We ran r2SCAN meta-GGA on monoclinic HgNa₂Te₂ (space group No. 11) and found that its E_f is -0.6 eV atom⁻¹.

We ran r2SCAN meta-GGA on cubic NiSi₂ (space group No. 225) and found that its electronic DOS in a window of about ±0.2 eV centered on the Fermi energy is 0.272 states/eV per atom, its average Fermi velocity is 6.645 10⁵ m/s, its Drude plasma energy ħω_p averaged over directions is 5.316 eV and its orientation-averaged ρλ product is 13.96 10⁻¹⁶ Ω m². Experimentally, it has a plasma energy of 4.6 eV (Drude fit to optical constants).

When RuRhPt2Al4 (space group P4mm) is calculated with HSE06 hybrid DFT, the electronic DOS in a window of about ±0.2 eV centered on the Fermi energy is 0.192 states/eV per atom.

When La3O2S (space group P-3m1) is calculated with HSE12s, the electronic DOS in a window of about ±0.2 eV centered on the Fermi energy is 0.325 states/eV per atom.

We ran r2SCAN+D3(BJ) on triclinic PtZr₃S₄Se₂Te₂ (space group No. 1) and found that its E_f is -1.3 eV atom⁻¹.

We ran HSE06 hybrid DFT on trigonal CdLaSi₂ (space group No. 164) and found that its bulk modulus is 70 GPa.

When K2PbTiTe4 (space group P2/m) is calculated with DFT (PBEsol) (remark: without LO-TO splitting), the maximum zone-center phonon frequency (no LO-TO splitting) is 194 1/cm.

When CdB2SiO6 (space group R-3) is calculated with r2SCAN meta-GGA, the E_f is -2.4 eV atom⁻¹.

When La3LuCo4Si4 (space group I4mm) is calculated with HSE06 hybrid DFT (remark: doubtful), the calculated band-gap energy is 0.4 eV.

We ran PET-MAD-S 1.6 (machine-learned potential) on K2LaBiSe4 (space group P2/m) and found that its E_f is -1.5 eV atom⁻¹.

When CuZnIn (space group F-43m) (on the lattice of PtZnIn) is calculated with SCAN, the electronic DOS in a window of about ±0.2 eV centered on the Fermi energy is 0.333 states/eV per atom and the average Fermi velocity is 12.81 10⁵ m/s.

We ran r2SCAN+rVV10 on HfSi (space group Cmcm) (remark: doubtful) and found that its average Fermi velocity is 5.425 10⁵ m/s.